Calculated properties

akermanite dicalcium magnesium disilicate
functional: HSE06
theoretical energy gap: 6.3 eV
experiment: optical gap = 7.0 eV (roughly, between 10 K and room temperature, from the excitation spectra of Eu²⁺)

hexagonal BiInAuNi₃ in P6̄m2
functional: HISS+SOC
theoretical energy gap: 0.0 eV

monoclinic HgPb₂S₂Cl₂ in C2/m, +3% (001) biaxial strain, out-of-plane dimension fixed
functional: HSE06
theoretical energy gap: 2.9 eV

FeCo9Pd2 in P3m1
functional: HSE03
theoretical energy gap: 0.0 eV